Calculated properties

r2SCAN meta-GGA gives Be$_4$IrIn in F-43m a lowest optical-branch frequency at the BZ center (negative for an imaginary mode) of 168.9 cm-1, a mean phonon thermal conductivity κ$_{ph}$ at a temperature of 300 K of 10.94 W/(m K) and an isotropic average of the lattice thermal conductivity tensor at 300 K in the absence of isotopic disorder of 10.98 W/(m K).

mBJ predicts that BSeF in Amm2 has a directional harmonic mean hole mass ⟨1/m$_h$*⟩⁻¹ of 1.074 m_0.

PET-OMat-S (machine-learned potential) predicts that GdTmIn in P6$_3$/mmc has a compression modulus of 50 GPa.

GGA-PBEsol predicts that scandium monoselenide in P6$_3$/mmc has a formation energy of -1.68 eV atom⁻¹.

PET-OMat-S (machine-learned potential) predicts that Co$_2$RuSi$_2$ in I4/mmm (+2% biaxial strain parallel to (001), zero out-of-plane strain) has a lowest optical-branch frequency at the BZ center (negative for an imaginary mode) of -73.54 cm-1.

GGA-PBEsol predicts that ZrNbP$_2$ in R3m has an atomic volume of 16.9 A^3/atom.

Experiment gives unstrained ScTe (P63/mmc) a volume of 24.71 Å³/atom (293 K, diffraction). HSE06 hybrid DFT gives ScTe in P63/mmc (+1.6% biaxial strain in the (0001) plane) an atomic volume of 25.3 A^3/atom.

DFT-LDA gives Sc$_2$Al$_3$AgSe$_8$ in Imm2 a formation energy of -1.04 eV atom⁻¹.

Experiment gives SrGa4O7 (C2/c) a = 13.462, b = 9.22, c = 5.708 Å (powder XRD, on the paper's own axes). r2SCAN meta-GGA gives SrGa$_4$O$_7$ in C2/c a unit-cell edge length a of 13.49 angstrom, a unit cell dimension b of 9.215 angstrom, a cell length c of 5.712 angstrom, a calculated density of 4.653 g/cm3, an average nearest-neighbor distance of 1.878 angstrom and a β angle of the conventional unit cell of 105.8 deg.

Measurements on CuAlCl4 (P-42c) find an optical gap of 4.39 eV (powder, diffuse reflectance). HSE06 hybrid DFT predicts that copper(I) tetrachloroaluminate in I-4 has a computed smallest valence-to-conduction band gap at the same k-point of 4.690 eV.

DFT-LDA predicts that MoCuAl in I4mm has an electronic density of states near the Fermi level (within about 0.2 eV) of 0.499 states/eV per atom and a ⟨v$_F$⟩ of 4.880 10⁵ m/s.

EAM (force field) gives MgPd$_5$ in Cmmm a lowest optical-branch frequency at the BZ center (negative for an imaginary mode) of 103.3 cm-1.

AM05 predicts that AuAg5 in P-62m has a formation energy of -0.02 eV atom⁻¹.

HSE06 hybrid DFT predicts that WGeSi in F222 (remark: doubtful: it includes the strain energy of another functional's geometry) has a formation energy of 0.03 eV atom⁻¹.

PET-OMat-S+D3(BJ) (machine-learned potential) predicts that HfZrSnSe$_6$ in P312 ((0001) in-plane biaxial strain of -0.5%) has a ΔE vs. the undeformed cell of 0.473 meV/atom and an average in-plane stress (tensile positive) of -0.616 GPa.

rVV10 predicts that CuAgAl$_2$C$_2$O$_2$Cl$_8$ in P1 has a computed smallest valence-to-conduction band gap at the same k-point of 3.426 eV.